Simulation summary

tungsten diphosphide (WP2) (Cmc2_1) by PBEsol → mean atomic volume 14.5 Å³ per atom; vs expt.: volume 14.64 Å³/atom (diffraction)
Ca3Zn2P4 (C2/m) by PBEsol → mean atomic volume 19.6 Å³ per atom